First-principles data

| crystal | space group | case | lab value | theory | volume [Å³ per atom] |
|---|---|---|---|---|---|
| Ga2O3 (gallia) | R3m, rhombohedral | - | Ga2O3 (C2/m): volume = 10.44 Å³/atom (273 K, diffraction) | SevenNet-l3i5+D3(BJ) (machine-learned potential) | 10.4 |
| GaB5N4P2 | Amm2, orthorhombic | 1 GPa | - | GFN1-xTB (tight binding) | 12.1 |